Computed values

Compound; Space group; Functional; V/N [Å³/atom]; measured
Ag2CuCoO4; P2/m; r²SCAN+U; 11; -
orthorhombic Cu-Ag-Ga compound CuAg4Ga2; Cmmm, no. 65; r2SCAN; 17; -
RbCaBr2Cl; P4/mbm; r²SCAN+rVV10; 33; -
triclinic Pd-Pt-Zn compound PdPt4Zn; P-1, no. 2; r2SCAN; 15; -
orthorhombic C4H3N3O4Zn; Pca21, no. 29; r²SCAN+rVV10; 11; volume = 11.68 Å³/atom (123 K, diffraction)
monoclinic Rb2PdPu3O12 (rubidium palladium plutonium oxide); C2/m, no. 12; r2SCAN; 17; -
hexagonal TlMo3Se3 (thallium molybdenum selenide); P63/m, no. 176; r2SCAN; 23; -
orthorhombic TlAuSe (thallium gold selenide); Imma, no. 74; r²SCAN+rVV10; 27; -
orthorhombic TiNiAs2 (titanium nickel arsenide); Pnma, no. 62; r2SCAN; 15; -
triclinic In2GaCl3 (indium gallium chloride); P-1, no. 2; r²SCAN+rVV10; 27; -
Ta4GeB; P4/mcc; r2SCAN; 15; -
cubic Ti-Au-Zn compound TiAu2Zn; Fm-3m, no. 225; r2SCAN; 16; -
triclinic C12H16N6O10; P-1, no. 2; r²SCAN+rVV10; 8; volume = 8.83 Å³/atom (293 K, diffraction)
tetragonal Ca-Y-Ag compound CaY2Ag; P4mm, no. 99; r2SCAN; 30; -
rhombohedral MgMn2(BO3)2; R3, no. 146; r²SCAN+U; 10; -
tetragonal TbCoSi3 (terbium cobalt silicide); I4mm, no. 107; r2SCAN; 15; -